Simulation summary

Q: What does PBEsol give for ZnCd5Se3Te3 (Pm)?
A: The formation energy is -0.45 eV/atom.

Task: estimate the PBEsol+SOC result for ScAgOSe (P4/nmm).
Answer: calculated energy gap 1.00 eV

Q: What does r2SCAN give for RbPdF6 (R-3m)?
A: The cell volume per atom is 15.6 Å³/atom.

Q: What does mBEEF give for TiTa2Mo6 (P-31m) (remark: doubtful: it includes the strain energy of another functional's geometry)?
A: The formation energy is -0.11 eV/atom.

Task: estimate the SevenNet-0 (machine-learned potential) result for PrSeCl (P4/nmm) (remark: without LO-TO splitting).
Answer: highest Γ-point phonon frequency 238 1/cm

Q: What does PBEsol+DMFT give for RuN3O3Br (P63mc)?
A: The largest long-lived d-shell local moment in the paramagnetic state is 0.000 Bohr magnetons and the largest instantaneous d-shell magnetic moment is 1.619 Bohr magnetons.

Task: estimate the HSE06+D3 result for CO (Pnma).
Answer: calculated minimum vertical band gap 7.751 eV

Task: estimate the PET-OMat-S (machine-learned potential) result for K4Mg2SnSi (Amm2).
Answer: formation energy -0.06 eV/atom

Q: What does SevenNet-l3i5 (machine-learned potential) give for Zr3TiAs4 (P3m1)?
A: The C44 is 83.78 GPa, the Poisson's ratio νH in the Hill approximation is 0.308, the longitudinal acoustic velocity (polycrystalline average) is 5.267 km/s, the transverse elastic wave velocity in the polycrystal is 2.772 km/s and the θD from elastic constants is 340.2 K.

Task: estimate the PBEsol result for Ge4SO7 (R3).
Answer: cell volume per atom 10.0 Å³/atom

Task: estimate the PBEsol result for MoNi2Ga (P4/mmm).
Answer: formation energy -0.23 eV/atom

Q: What does PBEsol give for MgLu2B6 (P63/mmc)?
A: The cell volume per atom is 10.5 Å³/atom.

Q: What does r2SCAN+D3(BJ) give for SbSeBr (P3m1) (12% unlike-species pairs, P3m1 ordering)?
A: The formation energy is -0.38 eV/atom.

Task: estimate the AM05 result for MnCo4Ga5 (P4/mmm).
Answer: calculated energy gap 0.00 eV

Q: What does r2SCAN give for YRuIr (Imma)?
A: The maximum first-shell bond length around ruthenium is 2.673 Å.

Q: What does MACE-MPA-0 (machine-learned potential) give for RuZr2N (Immm) (remark: without LO-TO splitting)?
A: The highest Γ-point phonon frequency is 520 1/cm.

Q: What does PBEsol give for Ta3Nb2Fe (Cmmm) (ferromagnetic configuration)?
A: The bulk modulus B0 is 207 GPa.

Task: estimate the PBEsol0 result for YInCl6 (C2).
Answer: calculated energy gap 5.66 eV

Task: estimate the PBE0-1/3 result for Ba2ZrS2Te2 (I4/mmm) (+3% axial strain in the [001] direction).
Answer: calculated energy gap 1.74 eV

Task: estimate the rMS-RPBEl result for La2CoNiCu2Si4 (P4mm) (+3% biaxial strain in the (110) plane) (remark: doubtful).
Answer: electronic density of states near the Fermi level (within about 0.2 eV) 0.532 states/eV per atom

Q: What does WC give for AgInTe2 (P3m1)?
A: The mean Fermi speed is 2.882 10⁵ m/s.

Q: What does PBEsol give for Nb3NiO8 (Cm)?
A: The electronic density of states near the Fermi level (within about 0.4 eV) is 0.290 states/eV per atom, the spin polarization near EF is -46.76 %, the isotropic shear modulus μ (Hill approximation) is 54.33 GPa, the Young's modulus (Voigt–Reuss–Hill average) is 145.9 GPa, the maximum atom-resolved spin moment is 1.481 Bohr magnetons and the Poisson's ratio νH in the Hill approximation is 0.343.

Q: What does rVV10 give for ZrVS2Se2 (P-6m2)?
A: The magnetization M is 0.18 μB/atom.

Q: What does HSE06 give for ZnY2Pd3 (P4/mmm) (remark: doubtful: the k-mesh, or the interpolation on it, may be too coarse)?
A: The electronic density of states near the Fermi level (within about 0.2 eV) is 0.503 states/eV per atom.

Task: estimate the SevenNet-0 (machine-learned potential) result for Sr4AuHg3 (Pmm2).
Answer: cell volume per atom 33.7 Å³/atom

Q: What does PET-OMat-S (machine-learned potential) give for UMn2Sn2 (I4/mmm) (remark: not the ground state; doubtful: it relaxed to a cell whose proportions differ from the given one's by over 8%; without LO-TO splitting)?
A: The highest Γ-point phonon frequency is 217 1/cm.

Q: What does r2SCAN+rVV10 give for SnPb7Se4Te4 (Pm) (under biaxial strain of -2.4% in the (010) plane)?
A: The maximum first-shell bond length around tin is 3.209 Å and the ε⊥ (normal to the (010) plane) is 1.738 %.

Task: estimate the EV93 result for Cs2SiS3 (C2/m) (+3% axial strain in the [100] direction).
Answer: calculated minimum vertical band gap 3.378 eV

Task: estimate the r2SCAN result for AuAg2S2 (C2/m).
Answer: cell volume per atom 21.6 Å³/atom

Task: estimate the r2SCAN result for TaW7 (C2/m).
Answer: cell volume per atom 16.1 Å³/atom

Experimentally, unstrained BaBiO3 (R-3) has a volume of 16.58 Å³/atom (diffraction).
Task: estimate the CHGNet 0.3.0 (machine-learned potential) result for rhombohedral BaBiO3 (-1% axial strain in the [0001] direction).
Answer: cell volume per atom 17.1 Å³/atom

Q: What does TASK give for Cu2InAlSSe3 (P1)?
A: The calculated energy gap is 1.37 eV.